First-principles data

HfIn5Pt4 (C2/m) by HSEsol => volume 19.6 Å³/atom
BaLi2Te2 (I4/mmm) by LDA => volume 26.6 Å³/atom
ZrScAg8 (P4/m) by HSE06 => volume 18.1 Å³/atom
BaPdZn2In (Imm2), at 2 GPa by r²SCAN => volume 22.7 Å³/atom
MgCdZn2S4 (Cm), +1.6% biaxial strain in the (001) plane by r²SCAN+SOC => volume 22.0 Å³/atom
ZnCdCu4O6 (Pmm2) by LDA => volume 10.1 Å³/atom
ZnAu2F8 (C2/m) by rVV10 => volume 14.1 Å³/atom; vs expt.: ZnAu2F8 (P21/c): volume 14.07 Å³/atom (diffraction)
Ga3Al2N5 (I-4m2) by r²SCAN => volume 11.0 Å³/atom
Cd3ZnS2Te2 (Pmm2) by OFR2 => volume 27.7 Å³/atom
LiLa2RuO6 (C2/m) by PBEsol (remark: not the ground state) => volume 11.8 Å³/atom; vs expt.: LiLa2RuO6 (P21/c): volume 12.20 Å³/atom (diffraction)
Ti6Ga2O (P-3m1) by r²SCAN+D3(BJ) => volume 14.4 Å³/atom
MgAu2SiTe4 (I-42m) by PBE0 => volume 30.4 Å³/atom